B2 NdMg: calculated and measured properties

Volume: calculated: r2SCAN+rVV10 29.15 Å³/atom; r2SCAN meta-GGA 29.54 Å³/atom; DFT (PBE) 29.38 Å³/atom | lab: 28.96 Å³/atom (diffraction); 28.76 Å³/atom (diffraction); 29.23 Å³/atom (diffraction)